{"formula": "tetragonal Mn₃O₈Ta₂", "sg": "I4₁/a, tetragonal", "xc": "rev-vdW-DF2", "volume per atom [Å3/atom]": 11.9, "experiment": "volume 11.81 Å³/atom (100 K, diffraction)"}
{"formula": "C15 ScIr2", "sg": "Fd-3m", "xc": "vdW-DF-cx", "volume per atom [Å3/atom]": 16.4, "experiment": "volume 16.53 Å³/atom (diffraction)"}